First-principles data

[Boltzmann equation in the hybrid HSE06] TiMgN2 (space group No. 122), temperature: 300: mean lattice thermal conductivity at 300 K by the Boltzmann equation in HSE06 = 58.79 W/(m K), lattice thermal conductivity in HSE06 at 300 K in the worst direction = 56.0 W/(m K), ratio of the best direction's lattice thermal conductivity to the worst's at 300 K by the Boltzmann equation in HSE06 = 1.15, mean width of the phonons, as a share of their frequency, at 300 K by the Boltzmann equation in HSE06 = 0.40 %, share of the lattice thermal conductivity that is tunnelling between modes at 300 K by the Boltzmann equation in HSE06 = 0.93 %
[Boltzmann equation in the hybrid HSE06] TaDyPbSrO6 (space group No. 14), temperature: 300: mean lattice thermal conductivity at 300 K by the Boltzmann equation in HSE06 = 1.39 W/(m K), lattice thermal conductivity in its worst direction at 300 K by the Boltzmann equation in HSE06 = 1.31 W/(m K), ratio of the best direction's lattice thermal conductivity to the worst's at 300 K by the Boltzmann equation in HSE06 = 1.15, mean width of the phonons, as a share of their frequency, at 300 K by the Boltzmann equation in HSE06 = 4.87 %, share of the lattice thermal conductivity that is tunnelling between modes at 300 K by the Boltzmann equation in HSE06 = 41.86 %
[Boltzmann equation in the hybrid HSE06] LaSiO2N (space group P4/mmm), temperature: 300, grain: 20: mean lattice thermal conductivity at 300 K by the Boltzmann equation in HSE06 = 11.01 W/(m K), lattice thermal conductivity in its worst direction at 300 K by the Boltzmann equation in HSE06 = 10.42 W/(m K), ratio of the best direction's lattice thermal conductivity to the worst's at 300 K by the Boltzmann equation in HSE06 = 1.17, mean width of the phonons, as a share of their frequency, at 300 K by the Boltzmann equation in HSE06 = 3.10 %, share of the lattice thermal conductivity that is tunnelling between modes at 300 K by the Boltzmann equation in HSE06 = 5.00 %, mean lattice thermal conductivity in HSE06 at 300 K in grains of 20 nm = 6.1 W/(m K)
[Boltzmann equation in the hybrid HSE06] InK3Sb2 (space group No. 72), temperature: 300: mean lattice thermal conductivity at 300 K by the Boltzmann equation in HSE06 = 0.51 W/(m K), lattice thermal conductivity in its worst direction at 300 K by the Boltzmann equation in HSE06 = 0.42 W/(m K), ratio of the best direction's lattice thermal conductivity to the worst's at 300 K by the Boltzmann equation in HSE06 = 1.35, mean width of the phonons, as a share of their frequency, at 300 K by the Boltzmann equation in HSE06 = 5.64 %, share of the lattice thermal conductivity that is tunnelling between modes at 300 K by the Boltzmann equation in HSE06 = 25.66 %
[Boltzmann equation in the hybrid HSE06] tetragonal PbTiO3 (space group P4mm), temperature: 300: mean lattice thermal conductivity at 300 K by the Boltzmann equation in HSE06 = 5.20 W/(m K), lattice thermal conductivity in its worst direction at 300 K by the Boltzmann equation in HSE06 = 3.35 W/(m K), ratio of the best direction's lattice thermal conductivity to the worst's at 300 K by the Boltzmann equation in HSE06 = 1.82, mean width of the phonons, as a share of their frequency, at 300 K by the Boltzmann equation in HSE06 = 3.74 %, share of the lattice thermal conductivity that is tunnelling between modes at 300 K by the Boltzmann equation in HSE06 = 6.99 % [observed: thermal conductivity = 2 W/(m K) (single crystal)]
[Boltzmann equation in the hybrid HSE06] delafossite copper indium oxide (space group No. 166), temperature: 300, grain: 50: mean lattice thermal conductivity at 300 K by the Boltzmann equation in HSE06 = 31.95 W/(m K), lattice thermal conductivity in its worst direction at 300 K by the Boltzmann equation in HSE06 = 26.91 W/(m K), ratio of the best direction's lattice thermal conductivity to the worst's at 300 K by the Boltzmann equation in HSE06 = 1.56, mean width of the phonons, as a share of their frequency, at 300 K by the Boltzmann equation in HSE06 = 1.14 %, share of the lattice thermal conductivity that is tunnelling between modes at 300 K by the Boltzmann equation in HSE06 = 0.32 %, mean lattice thermal conductivity in HSE06 at 300 K in grains of 50 nm = 10.3 W/(m K)
[Boltzmann equation in the hybrid HSE06] spinel manganese chromite, temperature: 300, grain: 20 (remark: without scattering by spins): mean lattice thermal conductivity at 300 K by the Boltzmann equation in HSE06 = 37.05 W/(m K), lattice thermal conductivity in its worst direction at 300 K by the Boltzmann equation in HSE06 = 37.05 W/(m K), ratio of the best direction's lattice thermal conductivity to the worst's at 300 K by the Boltzmann equation in HSE06 = 1.00, mean lattice thermal conductivity in HSE06 at 300 K in grains of 20 nm = 8.2 W/(m K)
[Boltzmann equation in the hybrid HSE06] BiVO4 (bismuth vanadate) (space group No. 14), temperature: 300: mean lattice thermal conductivity at 300 K by the Boltzmann equation in HSE06 = 1.35 W/(m K), lattice thermal conductivity in its worst direction at 300 K by the Boltzmann equation in HSE06 = 1.10 W/(m K), ratio of the best direction's lattice thermal conductivity to the worst's at 300 K by the Boltzmann equation in HSE06 = 1.65, mean width of the phonons, as a share of their frequency, in HSE06 at 300 K = 4.7 %, share of the lattice thermal conductivity that is tunnelling between modes in HSE06 at 300 K = 31 % [observed: BiVO4 (C2/c): thermal conductivity = 1.74 W/(m K) (polycrystal, 96% dense, 295 K, laser flash diffusivity with DSC heat capacity)]
[Boltzmann equation in the hybrid HSE06] AlAgSi2As4 (space group No. 82), temperature: 300, grain: 50: mean lattice thermal conductivity at 300 K by the Boltzmann equation in HSE06 = 12.44 W/(m K), lattice thermal conductivity in its worst direction at 300 K by the Boltzmann equation in HSE06 = 10.83 W/(m K), ratio of the best direction's lattice thermal conductivity to the worst's at 300 K by the Boltzmann equation in HSE06 = 1.22, mean width of the phonons, as a share of their frequency, at 300 K by the Boltzmann equation in HSE06 = 0.63 %, share of the lattice thermal conductivity that is tunnelling between modes at 300 K by the Boltzmann equation in HSE06 = 0.61 %, mean lattice thermal conductivity in HSE06 at 300 K in grains of 50 nm = 3.9 W/(m K)
[Boltzmann equation in the hybrid HSE06] Hf2InNa2N4F (space group No. 166), temperature: 300: mean lattice thermal conductivity at 300 K by the Boltzmann equation in HSE06 = 9.42 W/(m K), lattice thermal conductivity in HSE06 at 300 K in the worst direction = 2.04 W/(m K), ratio of the lattice thermal conductivity in HSE06 at 300 K in the best direction to that in the worst = 6.4, mean width of the phonons, as a share of their frequency, in HSE06 at 300 K = 2.2 %, share of the lattice thermal conductivity that is tunnelling between modes at 300 K by the Boltzmann equation in HSE06 = 3.01 %
[Boltzmann equation in the hybrid HSE06] Pt2ZnO5 (space group No. 31), temperature: 300: mean lattice thermal conductivity at 300 K by the Boltzmann equation in HSE06 = 30.02 W/(m K), lattice thermal conductivity in its worst direction at 300 K by the Boltzmann equation in HSE06 = 12.25 W/(m K), ratio of the best direction's lattice thermal conductivity to the worst's at 300 K by the Boltzmann equation in HSE06 = 4.65, mean width of the phonons, as a share of their frequency, at 300 K by the Boltzmann equation in HSE06 = 0.68 %, share of the lattice thermal conductivity that is tunnelling between modes at 300 K by the Boltzmann equation in HSE06 = 0.58 %
[Boltzmann equation in the hybrid HSE06] TaSbO5 (space group No. 2), temperature: 300: mean lattice thermal conductivity at 300 K by the Boltzmann equation in HSE06 = 16.24 W/(m K), lattice thermal conductivity in HSE06 at 300 K in the worst direction = 12.5 W/(m K), ratio of the best direction's lattice thermal conductivity to the worst's at 300 K by the Boltzmann equation in HSE06 = 1.59, mean width of the phonons, as a share of their frequency, at 300 K by the Boltzmann equation in HSE06 = 1.00 %, share of the lattice thermal conductivity that is tunnelling between modes at 300 K by the Boltzmann equation in HSE06 = 1.00 %
[Boltzmann equation in the hybrid HSE06] Ca2PtO4 (space group Pbam), temperature: 300: mean lattice thermal conductivity at 300 K by the Boltzmann equation in HSE06 = 15.94 W/(m K), lattice thermal conductivity in HSE06 at 300 K in the worst direction = 7.28 W/(m K), ratio of the lattice thermal conductivity in HSE06 at 300 K in the best direction to that in the worst = 4.1, mean width of the phonons, as a share of their frequency, in HSE06 at 300 K = 1.2 %, share of the lattice thermal conductivity that is tunnelling between modes at 300 K by the Boltzmann equation in HSE06 = 2.00 %
[Boltzmann equation in the hybrid HSE06] ordered Mg0.5Cd0.5S (space group No. 156), temperature: 300: mean lattice thermal conductivity at 300 K by the Boltzmann equation in HSE06 = 10.30 W/(m K), lattice thermal conductivity in its worst direction at 300 K by the Boltzmann equation in HSE06 = 4.53 W/(m K), ratio of the best direction's lattice thermal conductivity to the worst's at 300 K by the Boltzmann equation in HSE06 = 2.91, mean width of the phonons, as a share of their frequency, at 300 K by the Boltzmann equation in HSE06 = 0.82 %, share of the lattice thermal conductivity that is tunnelling between modes at 300 K by the Boltzmann equation in HSE06 = 2.11 %
[Boltzmann equation in the hybrid HSE06] Pt2CuCaO6 (space group No. 65), temperature: 300 (remark: without scattering by spins): mean lattice thermal conductivity at 300 K by the Boltzmann equation in HSE06 = 45.96 W/(m K), lattice thermal conductivity in its worst direction at 300 K by the Boltzmann equation in HSE06 = 29.14 W/(m K), ratio of the best direction's lattice thermal conductivity to the worst's at 300 K by the Boltzmann equation in HSE06 = 2.43
[Boltzmann equation in the hybrid HSE06] behierite (tantalum borate), temperature: 300: mean lattice thermal conductivity at 300 K by the Boltzmann equation in HSE06 = 48.40 W/(m K), lattice thermal conductivity in its worst direction at 300 K by the Boltzmann equation in HSE06 = 44.70 W/(m K), ratio of the best direction's lattice thermal conductivity to the worst's at 300 K by the Boltzmann equation in HSE06 = 1.25, mean width of the phonons, as a share of their frequency, at 300 K by the Boltzmann equation in HSE06 = 0.62 %, share of the lattice thermal conductivity that is tunnelling between modes at 300 K by the Boltzmann equation in HSE06 = 0.94 %
[Boltzmann equation in the hybrid HSE06] Zr2Hf2HgSr3O12 (space group No. 1), temperature: 300: mean lattice thermal conductivity at 300 K by the Boltzmann equation in HSE06 = 2.02 W/(m K), lattice thermal conductivity in its worst direction at 300 K by the Boltzmann equation in HSE06 = 1.94 W/(m K), ratio of the best direction's lattice thermal conductivity to the worst's at 300 K by the Boltzmann equation in HSE06 = 1.09, mean width of the phonons, as a share of their frequency, in HSE06 at 300 K = 3.3 %, share of the lattice thermal conductivity that is tunnelling between modes at 300 K by the Boltzmann equation in HSE06 = 26.70 %
[Boltzmann equation in the hybrid HSE06] Ir2ZnSe4 (space group No. 227), temperature: 300: mean lattice thermal conductivity at 300 K by the Boltzmann equation in HSE06 = 19.83 W/(m K), lattice thermal conductivity in its worst direction at 300 K by the Boltzmann equation in HSE06 = 19.83 W/(m K), ratio of the best direction's lattice thermal conductivity to the worst's at 300 K by the Boltzmann equation in HSE06 = 1.00, mean width of the phonons, as a share of their frequency, at 300 K by the Boltzmann equation in HSE06 = 0.95 %, share of the lattice thermal conductivity that is tunnelling between modes at 300 K by the Boltzmann equation in HSE06 = 0.97 %
[Boltzmann equation in the hybrid HSE06+D3] Nb2SiTe4 (space group No. 2), temperature: 300 (remark: k-mesh untested): mean lattice thermal conductivity at 300 K by the Boltzmann equation in HSE06 = 13.06 W/(m K), lattice thermal conductivity in its worst direction at 300 K by the Boltzmann equation in HSE06 = 3.41 W/(m K), ratio of the best direction's lattice thermal conductivity to the worst's at 300 K by the Boltzmann equation in HSE06 = 5.46
[Boltzmann equation in the hybrid HSE06] Ag2TiO3 (space group P63cm), temperature: 300: mean lattice thermal conductivity at 300 K by the Boltzmann equation in HSE06 = 2.05 W/(m K), lattice thermal conductivity in its worst direction at 300 K by the Boltzmann equation in HSE06 = 1.95 W/(m K), ratio of the best direction's lattice thermal conductivity to the worst's at 300 K by the Boltzmann equation in HSE06 = 1.15, mean width of the phonons, as a share of their frequency, at 300 K by the Boltzmann equation in HSE06 = 3.90 %, share of the lattice thermal conductivity that is tunnelling between modes at 300 K by the Boltzmann equation in HSE06 = 21.85 %